Simulation summary

| Compound | Symmetry | Functional | Cell volume per atom [Å3/atom] | observed |
|---|---|---|---|---|
| cubic Co3NiSi8 | #221 | MACE-MPA-0 (machine-learned potential) | 13.0 | - |
| Ba4BiSb | I4mm | DFT-PBE | 45.4 | - |
| trigonal HfZrCN | #156 | DFT-PBE | 12.4 | - |
| BaSrTi2O6 | Imm2 | DFT-PBE | 12.9 | - |
| cubic Hf4CN3 | #221 | DFT (LDA) | 11.4 | - |
| orthorhombic IrNiSi2 | #26 | DFT-PBE | 13.4 | - |
| cubic zinc indium sulfide | - | PBE+D3(BJ) | 21.6 | volume = 21.21 Å³/atom (diffraction) |
| monoclinic ordered Zr0.5Ti0.5O2 | #4 | SevenNet-0 (machine-learned potential) | 11.1 | - |
| KYF4 | R-3m | DFT-PBE | 16.5 | KYF4 (P32): volume = 15.83 Å³/atom (293 K, diffraction) |
| monoclinic PdPtGe | #6 | DFT-PBEsol | 15.0 | - |
| orthorhombic Fe3NiB4 | #31 | MACE-MPA-0 (machine-learned potential) | 7.8 | - |
| monoclinic In3AlGa2N6 | #8 | GFN1-xTB (tight binding) | 14.9 | - |
| monoclinic ordered NaCl0.6I0.4 | #12 | PET-OMat-S (machine-learned potential) | 27.9 | - |
| cubic scandium nitride | - | DFT-PBE | 11.5 | volume = 11.46 Å³/atom (diffraction) |
| triclinic ordered In0.4Al0.2Ga0.4As | #1 | MACE-MPA-0 (machine-learned potential) | 25.9 | - |
| karrooite (MgTi2O5) | Cmcm | DFT-PBE | 11.6 | volume = 11.37 Å³/atom (diffraction) |
| Ba4Mg2In2SiGe3 | Fmm2 | PET-MAD-S 1.6 (machine-learned potential) | 31.1 | - |
| monoclinic ordered Sn0.25Si0.25Ge0.5 | #6 | DFT-PBEsol | 24.7 | - |
| ZrNCl | R-3m | rev-vdW-DF2 | 17.4 | volume = 17.29 Å³/atom (diffraction) |
| niobium (Nb) | - | ADP (force field) | 17.7 | volume = 18.56 Å³/atom (diffraction) |
| monoclinic Sc4AlInN6 | #8 | DFT-PBEsol | 11.0 | - |
| tetragonal Sr2CuO4 | #139 | DFT (LDA) | 12.4 | - |
| orthorhombic CdZnGeO4 | #51 | DFT-PBE | 12.2 | - |
| perovskite barium stannate | - | SevenNet-l3i5 (machine-learned potential) | 14.7 | volume = 13.87 Å³/atom (diffraction) |
| orthorhombic ordered Sc0.8In0.2N | #71 | SevenNet-0+D3(BJ) (machine-learned potential) | 11.4 | - |
| orthorhombic GaBAs2 | #31 | DFT-PBE | 18.4 | - |
| cubic ordered Sn0.375Si0.125Ge0.5 | #215 | DFT-PBEsol | 27.1 | - |
| trigonal ordered Hf0.75Ti0.25S2 | #164 | PET-OMAD-S+D3(BJ) (machine-learned potential) | 19.4 | - |
| Li2Mo6P3Cl3 | Pm | PET-MAD-S 1.6+D3(BJ) (machine-learned potential) | 18.9 | - |
| orthorhombic LiSi2N3 | #36 | DFT-PBEsol | 9.7 | - |
| monoclinic TiAlSi | #6 | DFT-PBEsol | 14.8 | - |
| monoclinic GaAl5As5P | #8 | DFT-PBE | 18.4 | - |